We ran revTPSS on the rubidium potassium mercury oxide RbKHgO₂ (#107) (remark: doubtful: it includes the strain energy of another functional's geometry) and found that its energy of formation is -1.0 eV per atom. When Zr4Cd (I4/mmm) is calculated with hybrid DFT (HSE06), the density of states within about 0.2 eV of the Fermi level is 0.827 states/eV per atom. We ran MACE-MPA-0 (machine-learned potential) on the cadmium mercury zinc telluride Cd₄HgZnTe₆ (#156) and found that its elastic constant C44 is 10.65 GPa, its Poisson's ratio (Hill average) is 0.338, its longitudinal speed of sound in a polycrystal is 2.998 km/s, its transverse speed of sound in a polycrystal is 1.485 km/s and its elastic Debye temperature is 150.8 K. We ran DFT (r2SCAN) on Sn3SeS5 (P3m1) (remark: doubtful: it includes the strain energy of another functional's geometry) and found that its energy of formation is -0.5 eV per atom. We ran DFT (r2SCAN) on intermetallic Zr₂PdPt₃Al₂ (#156) and found that its volume is 17 Å³ per atom. When KH₂N (#11) is calculated with optB88-vdW, the volume is 13 Å³ per atom. Measurements on it find a volume of 13.86 Å³/atom (diffraction). When the titanium silicide Ti₃Si (#139) is calculated with DFT-PBEsol, the density of states within about 0.2 eV of the Fermi level is 0.938 states/eV per atom, the mean Fermi velocity is 2.557 10⁵ m/s, the Drude plasma energy (mean over directions) is 3.673 eV, the Drude plasma energy (in the basal plane) is 3.886 eV, the Drude plasma energy (along c) is 3.205 eV and the resistivity times mean free path, ρλ (mean over directions) is 12.16 10⁻¹⁶ Ω m². We ran DFT (r2SCAN) on intermetallic Hf₂Co (#140) (remark: without LO-TO splitting) and found that its top optical phonon is 231 cm⁻¹. We ran PET-MAD-S 1.6 (machine-learned potential) on Ta3InB (Pm-3m) and found that its bulk modulus is 190 GPa. When intermetallic Zr₂Ga (#139) is calculated with DFT-PBEsol, the volume is 19 Å³ per atom. When Zr2Ga (I4/mcm) is measured, the volume is 20.39 Å³/atom (diffraction). When the calcium lanthanum niobium oxide CaLaNb₂O₆ (#155) is calculated with DFT (r2SCAN), the volume is 13 Å³ per atom. We ran DFT (r2SCAN) on ScCuS2 (P3m1) and found that its volume is 18 Å³ per atom. Experimentally, it has a volume of 18.40 Å³/atom (diffraction). When ordered Sn₀.₁₂₅Ge₀.₈₇₅ (#25) is calculated with hybrid DFT (HSE06) (remark: doubtful), the calculated band gap is 0.2 eV. When Sn0.125Ge0.875 (alloy, Fd-3m) is measured, the band gap is 0.49 eV (film, 4 K, photoluminescence peak). When intermetallic NiSn₄ (#69) is calculated with optB86b-vdW, the calculated band gap is 0.0 eV. We ran GFN1-xTB (tight binding) on rock-salt GaN (#225) (under uniaxial strain of -1% in the [001] direction) and found that its energy relative to the unstrained cell is 0.612 meV/atom and its uniaxial stress, positive in tension is -1.869 GPa. We ran DFT (r2SCAN) on the tantalum molybdenum silicide Ta₂MoSi₆ (#21) and found that its density is 8.212 g/cm³, its mean distance to the nearest neighbour is 2.550 Å, its lattice constant a is 4.706 Å, its lattice constant b is 8.245 Å, its lattice constant c is 6.528 Å and its mean distance from the Ta site to its 10 nearest neighbours is 2.679 Å.